Simulation summary

ZrSiC2 (P3m1); RPA@r2SCAN; formation energy: 0.0 eV per atom
Rb₂I₂BrCl (Cm), sheared by +1.12% between the [001] and [010] axes; LDA; energy relative to the unstrained cell: 0.229 meV/atom; shear stress: 0.138 GPa
Sc₂FeRuIn₂ (Amm2), +2.4% [100] uniaxial strain; MACE-MPA-0 (machine-learned potential) (remark: without LO-TO splitting); highest zone-center phonon: 238 cm⁻¹
Sr2ZnCuO4 (Amm2); BEEF-vdW; volume: 14 Å³ per atom
SnGe₂SeTeS (Cm); MACE-MPA-0 (machine-learned potential); highest zone-centre vibration of the computed cell: 232.3 cm⁻¹
Sr2ZnSi (Amm2); HSEsol; lowest optical phonon at the zone centre (negative if imaginary): 96.24 cm⁻¹
In₅AlP₆ (P3m1); r2SCAN+rVV10; formation energy: -0.4 eV per atom
tetragonal yttrium dicarbide (I4/mmm), +2% (001) biaxial strain; HSE06; lowest optical phonon at the zone centre (negative if imaginary): 298.1 cm⁻¹
Cd₃Hg₂Zn₂S₇ (R3m); r²SCAN; mean lattice thermal conductivity at 300 K: 1.399 W/(m K); lattice thermal conductivity across the c axis at 300 K: 1.652 W/(m K); lattice thermal conductivity along the c axis at 300 K: 0.892 W/(m K); mean lattice thermal conductivity at 300 K with a single isotope of each element: 1.415 W/(m K)
AlB2N3 (P3m1), +2% biaxial strain in the (11-20) plane; GW (G0W0 from r2SCAN); theoretical band gap: 4.6 eV
L12-ordered CrPt₃; HSEsol; volume: 14 Å³ per atom; vs measured: volume = 14.52 Å³/atom (diffraction)
ScGa₂N₃ (Imm2), lattice fixed to that of ScIn₂N₃; PBEsol; theoretical band gap: 1.4 eV
TlPS₂Se₂ (P1); r2SCAN+SOC; theoretical smallest direct gap: 1.426 eV
MgHg2Be2ZnS6 (Cm); r²SCAN; electron effective mass: 0.25 electron masses
orthorhombic bismuth metasilicate (Cmc2₁), sheared by +2.4% between the [001] and [010] axes; r²SCAN; static dielectric constant: 34; vs measured: unstrained Bi2SiO5 (orthorhombic, Cmc21): static permittivity = 30
Na4HgSb2 (R-3m); AK13; electron effective mass: 0.43 electron masses
B₂ClBr₅ (Pm); vdW-DF; volume: 34 Å³ per atom
sodium orthotantalate (Na₃TaO₄) (C2/m); SevenNet-l3i5 (machine-learned potential); elastic Debye temperature: 438.0 K
Ca2CdWO6 (R3); PBEsol; formation energy: -2.5 eV per atom
Ba₂Ag (I4/mcm); HSE06; volume: 46 Å³ per atom
sodium metagallate (NaGaO₂) (I-42d); r²SCAN; formation energy: -2.1 eV per atom
trilead tetraoxide (Pb₃O₄) (Pbam); AK13; mean electronic relative permittivity: 5.394; long-wavelength refractive index (mean over directions): 2.322; vs measured: Pb3O4 (phase not stated): refractive index = 2.42 (powder, at 589 nm, pigment)
ScPtSn (F-43m); r²SCAN; density: 9.184 g/cm³; mean distance to the nearest neighbour: 2.762 Å; lattice constant a: 6.378 Å; mean distance from the Sc site to its 4 nearest neighbours: 2.762 Å
TaVSi2Sb2 (P4mm); MS2; density of states within about 0.2 eV of the Fermi level: 0.203 states/eV per atom